1. orthorhombic perovskite ZrCaO₃: HSE06 calculated bandgap 5.64 eV
2. ordered InP₀.₅As₀.₅ (space group C2/m): r2SCAN calculated bandgap 0.00 eV
3. RhPdZn2 (space group P4/mmm): rSCAN calculated bandgap 0.00 eV
4. Pt2Si3 (space group P63/mmc): HSEsol calculated bandgap 0.00 eV
5. chalcopyrite AlAgSe₂ (space group I4̄2d): HSE06 calculated bandgap 2.33 eV; vs experiment: band gap 2.55 eV
6. ZrRuBr6 (space group P31m), on the lattice of ZrRuI6: HSE06 calculated bandgap 2.83 eV
7. Ga₂Fe₂YC (space group P4/mmm), +3% isotropic strain within the (001) plane: HSE06 calculated bandgap 0.00 eV
8. Mo₂TiSiC₄ (space group P3m1): TM calculated bandgap 0.00 eV
9. PbBaSe₂ (space group P6₃/mmc): HSE12+SOC calculated bandgap 1.81 eV
10. elpasolite LuNaCs₂Br₆: RS-DDH calculated bandgap 6.75 eV
11. MgZn3Sn4As8 (space group P1): HSE06 calculated bandgap 0.81 eV
12. zinc blende BeSe (space group F4̄3m): HSE06 calculated bandgap 3.52 eV; vs experiment: band gap 4.2 eV
13. MgY4Se7 (space group Cm), +3% uniaxial strain along [010], other dimensions held: DD-RSH-CAM calculated bandgap 1.80 eV
14. InAl₅As₆ (space group P3̄1m), uniaxial [11̄00] strain of -2%: LDA calculated bandgap 0.00 eV
15. Mg₃BN₃ (space group P6₃/m), under an applied pressure of 3 GPa: vdW-DF2 calculated bandgap 2.47 eV
16. MnRb₂I₅Br (space group I4mm): PBEsol+DMFT calculated bandgap 0.38 eV
17. SrCa2NSb (space group P4/mmm): DD-r2SCANH calculated bandgap 1.14 eV
18. AuGeTe₄ (space group C2/m): HSE06 calculated bandgap 0.00 eV
19. GaLiO₂ (space group R3̄m): HSE06 calculated bandgap 4.39 eV; vs experiment: GaLiO2 (orthorhombic, Pna21): band gap 5.6 eV
20. AlBN2 (space group Cm), at 4.5 GPa: HSE12 calculated bandgap 4.60 eV
21. PdCuZnAl (space group F-43m): r2SCAN+rVV10 calculated bandgap 0.00 eV
22. BaO (space group P6₃/mmc): HISS calculated bandgap 4.08 eV; vs experiment: BaO (NaCl structure, Fm-3m): band gap 3.98 eV (2 K, direct, at X)
23. ferruccite (NaBF4) (space group Cmcm), at 4.5 GPa: HSE06 calculated bandgap 10.93 eV
24. SnZrTe₄ (space group I4̄): r2SCAN calculated bandgap 0.51 eV
25. Al6N5As (space group P31m): HSE06 calculated bandgap 3.98 eV
26. AlB₃P₂Sb₂ (space group Cmm2), under an applied pressure of 12 GPa: HSE06 (remark: doubtful) calculated bandgap 0.24 eV
27. TiWNbC₃ (space group Amm2): HSE06 calculated bandgap 0.00 eV
28. Al₂La₃ (space group Immm): HSE06 calculated bandgap 0.00 eV
29. Ga₂Au₂Se₃S (space group Pm), at the lattice parameters of Au₂Al₂Se₃S: DSH calculated bandgap 2.23 eV
30. PbZnF₆ (space group R3̄), uniaxial [11̄00] strain of +3%: PBE0+SOC calculated bandgap 4.90 eV
31. rock salt TiC (space group Fm3̄m): LDA calculated bandgap 0.00 eV
32. GaAuTiSc (space group P4mm): OFR2 calculated bandgap 0.00 eV